Computed values

Formula; Space group; Method; Volume [Å³/atom]; measured
NbSe2; P63/mmc; optB88-vdW; 22.6; volume = 21.44 Å³/atom (diffraction)